{"formula": "Pr2Ta2O9", "sg": "C2/m", "xc": "DFT (PBEsol)", "mean Pr-site bond distance (CN = 9) [Å]": 2.467}
{"formula": "antiperovskite Sc3InB", "sg": "Pm-3m", "xc": "DFT-LDA", "DOS within ~0.2 eV of E_F [states/eV per atom]": 1.134}
{"formula": "hcp palladium", "xc": "PET-OMat-S (machine-learned potential)", "stiffness matrix element C44 [GPa]": 26.75}
{"formula": "tetragonal CdTeMoO6", "sg": "#113", "xc": "optB88-vdW", "calculated VBM–CBM gap [eV]": 3.05, "measured": "band gap 3.59 eV (tetragonal)"}
{"formula": "cubic perovskite lanthanum aluminate", "xc": "DFT (PBE)", "atomic volume [Å³/atom]": 11.1, "measured": "volume 11.08 Å³/atom (diffraction)"}
{"formula": "ScNbMo2", "sg": "P2/m", "xc": "DFT (PBEsol)", "lowest zone-centre optic mode frequency (negative when imaginary) [cm^-1]": 130.8}
{"formula": "tetragonal NiRhFe2", "sg": "#123", "xc": "WC", "DOS within ~0.2 eV of E_F [states/eV per atom]": 1.020, "spin polarisation in the vicinity of the Fermi level [%]": -72.01, "maximum spin magnetic moment on a single atom [Bohr magnetons]": 3.177}
{"formula": "tetragonal Pt2PdFe", "sg": "#123", "case": "on the lattice of FePdNi2", "xc": "LDA (VWN)", "DOS within ~0.2 eV of E_F [states/eV per atom]": 1.184, "spin polarisation in the vicinity of the Fermi level [%]": -38.17, "maximum spin magnetic moment on a single atom [Bohr magnetons]": 2.664}
{"formula": "orthorhombic ZrHfSr2O6", "sg": "#25", "case": "on the lattice of Sr2HfTiO6", "xc": "DFT (PBE)", "remark": "doubtful", "m_h* (harmonic average over directions) [m0]": 1.299}
{"formula": "monoclinic ordered Ge0.125Si0.875", "sg": "#6", "xc": "GFN1-xTB (tight binding)", "remark": "without LO-TO splitting", "highest phonon wavenumber at q = 0 (without LO–TO splitting) [cm^-1]": 443}
{"formula": "ZnCd2F2Br4", "sg": "Pmmm", "xc": "PBE0@PBE", "calculated VBM–CBM gap [eV]": 3.64}
{"formula": "tetragonal scandium tantalate", "sg": "#115", "xc": "r2SCAN meta-GGA", "lowest zone-centre optic mode frequency (negative when imaginary) [cm^-1]": -138.5}
{"formula": "trigonal Zr6CN5", "sg": "#164", "xc": "DFT (PBE)", "calculated density [g/cm3]": 7.080, "average nearest-neighbor distance [Å]": 2.300, "lattice parameter along the a axis [Å]": 3.266, "mean Zr-site bond distance (CN = 6) [Å]": 2.309}
{"formula": "rock-salt KBr", "sg": "Fm-3m", "xc": "HSE06@PBE", "calculated minimum direct band gap [eV]": 5.521, "measured": "band gap 7.6 eV"}
{"formula": "cubic manganese", "sg": "#229", "xc": "r2SCAN meta-GGA", "remark": "not the ground state", "net spin moment [μB per atom]": 2.52}
{"formula": "tetragonal InLaN2", "sg": "#123", "case": "at 6 GPa", "xc": "DFT (PBEsol)", "atomic volume [Å³/atom]": 15.1}
{"formula": "D022 Pt3V", "sg": "#139", "case": "-3% uniaxial strain along [110]", "xc": "DFT (PBE)", "DOS within ~0.2 eV of E_F [states/eV per atom]": 0.868, "mean Fermi speed [10⁵ m/s]": 3.413, "spin polarisation in the vicinity of the Fermi level [%]": 26.32, "maximum spin magnetic moment on a single atom [Bohr magnetons]": 0.626, "measured": "unstrained Pt3V (phase not stated): ordered moment 1 μB (for V, 1.7 K, atomically ordered)"}
{"formula": "rhombohedral lithium indium oxide", "sg": "#166", "xc": "DFT-LDA", "atomic volume [Å³/atom]": 10.5}
{"formula": "tetragonal NbTaNa2O6", "sg": "#123", "case": "-1.5% uniaxial strain along [100]", "xc": "DFT (PBEsol)", "calculated minimum direct band gap [eV]": 2.016}
{"formula": "tetragonal PbSnSe2", "sg": "#129", "xc": "DFT (PBEsol)", "atomic volume [Å³/atom]": 27.3}
{"formula": "tetragonal copper aluminum oxide", "sg": "#122", "case": "+2.4% biaxial strain in the (001) plane", "xc": "DFT (PBEsol)", "remark": "doubtful", "DOS within ~0.2 eV of E_F [states/eV per atom]": 0.105, "ΔE vs. the undeformed cell [meV atom⁻¹]": 5.170}
{"formula": "rhombohedral Ta2LiKO6", "sg": "#155", "xc": "DFT (PBEsol)", "formation energy per atom [eV/atom]": -2.71}
{"formula": "cubic Tl2SeBr6", "sg": "#225", "xc": "r2SCAN meta-GGA", "formation energy per atom [eV/atom]": -0.68}
{"formula": "FeZn13", "sg": "C2/m", "case": "+0.8% biaxial strain in the (001) plane", "xc": "PET-OMAD-S (machine-learned potential)", "ΔE vs. the undeformed cell [meV atom⁻¹]": 0.757, "average in-plane stress (tensile positive) [GPa]": 1.100}
{"formula": "trigonal AlSc2N3", "sg": "#164", "case": "+2% uniaxial strain along [11-20], other dimensions held", "xc": "DFT (PBEsol)", "remark": "doubtful: the gap is so narrow that the bands may be inverted", "electron effective mass m* [m0]": 0.30}
{"formula": "orthorhombic AlB3N4", "sg": "#44", "case": "at 1.5 GPa", "xc": "PBE+D3(BJ)", "atomic volume [Å³/atom]": 9.5}
{"formula": "orthorhombic InLiOTe", "sg": "#25", "case": "+0.8% biaxial strain in the (001) plane", "xc": "DFT-LDA", "atomic volume [Å³/atom]": 20.0}
{"formula": "β-Zr", "sg": "Im-3m", "xc": "DFT (PBE)", "DOS within ~0.2 eV of E_F [states/eV per atom]": 1.643}
{"formula": "rhombohedral HfVCN", "sg": "#160", "case": "+1% uniaxial strain along [1-100]", "xc": "PET-OMat-S (machine-learned potential)", "ΔE vs. the undeformed cell [meV atom⁻¹]": 1.203, "σ (uniaxial, tension positive) [GPa]": 3.627}
{"formula": "trigonal ordered InP0.25Sb0.75", "sg": "#156", "case": "+1.6% biaxial strain in the (0001) plane, other dimensions held", "xc": "vdW-DF2", "DOS within ~0.2 eV of E_F [states/eV per atom]": 0.101, "ΔE vs. the undeformed cell [meV atom⁻¹]": 4.172, "average in-plane stress (tensile positive) [GPa]": 1.064}
{"formula": "hexagonal AlBN2", "sg": "#187", "case": "at 1 GPa", "xc": "PBE+D3(BJ)", "remark": "doubtful", "unit-cell parameter c [Å]": 6.615}
{"formula": "orthorhombic ZrSi3O8", "sg": "#65", "xc": "HSE03", "calculated VBM–CBM gap [eV]": 4.54}